Simulation summary

KRb3Sr4Bi2As2 (Imm2)
functional: Hartree-Fock+SOC
computed band gap: 5.0 eV

wurtzite InAs (P63mc), -1.6% uniaxial strain along [0001]
functional: GW (G₀W₀@HSE06)
computed band gap: 0.6 eV
observed: InAs (wurtzite, P63mc): band gap = 0.48 eV (nanostructure, 10 K, polarized photocurrent spectroscopy)

LiYSe2 (P-3m1)
functional: LDA+SOC
computed band gap: 1.3 eV

zinc-blende SiGe (F-43m), biaxially strained by +0.5% in the (111) plane
functional: HSEsol
computed band gap: 1.0 eV
observed: Si0.5Ge0.5 (alloy, amorphous): optical gap = 1.43 eV (film, hydrogenated a-Si,Ge:H, about 50 at.% Ge, magnetron sputtered, Tauc plot)

Ge3C (R-3m), biaxially strained by +2.4% in the (0001) plane
functional: TM
computed band gap: 0.0 eV

Ge3S3Se2Te (P3m1), at the lattice parameters of Hf3S3Se2Te
functional: HSEsol+SOC
computed band gap: 0.0 eV

Ag2MnPbTe4 (I-42m)
functional: DFT-HSE06
computed band gap: 0.0 eV

ScTi2Co3 (P4/mmm)
functional: HISS
computed band gap: 0.0 eV